Calculated properties

cubic TiSi (titanium monosilicide) [No. 225] by PBE => DOS within ~0.2 eV of EF 0.302 states/eV per atom, average Fermi velocity 3.425 10⁵ m/s
monoclinic BiSb3Se4Te2 [No. 6] by PBE+D3 => electron effective mass m* 0.12 m0
trigonal CuAg2Co5 [No. 156], -2.25% biaxial strain parallel to (0001) by EAM (force field) => volume 12.6 Å^3/atom
orthorhombic SnTe (tin(II) telluride) [No. 62] by r2SCAN (remark: doubtful: it includes the strain energy of another functional's geometry) => relative total energy (Cmcm phase taken as zero) -11.28 meV atom⁻¹
willemite-II silicon nitride, -1.5% biaxial strain parallel to (001) by PBEsol => volume 9.5 Å^3/atom [experiment: unstrained Si3N4 (P63/m): volume = 10.39 Å³/atom (200 K, diffraction)]
In2AlP2As [Imm2], on the lattice of In2GaP2As by PBE0@PBE => computed min. direct gap 2.351 eV
cubic zirconium nitride by revTPSS => DOS within ~0.2 eV of EF 0.329 states/eV per atom, average Fermi velocity 10.30 10⁵ m/s
tetragonal CoRuWTi [No. 99] by PBE => formation enthalpy -0.18 eV/atom
Al3RhN [Pm-3m] by PBE => formation enthalpy -0.48 eV/atom
tetragonal PdAs2 (palladium diarsenide) [No. 139] by vdW-DF-cx => volume 17.7 Å^3/atom [experiment: PdAs2 (Pa-3): volume = 17.87 Å³/atom (diffraction)]
hexagonal MnS (manganese(II) sulfide) [No. 194], pressure: 9 GPa by PBE => volume 13.1 Å^3/atom [experiment: MnS (F-43m) at ambient pressure: volume = 21.95 Å³/atom (diffraction)]
Cu2AuCl3 [P-3m1] by PBEsol (remark: doubtful) => DOS within ~0.2 eV of EF 0.204 states/eV per atom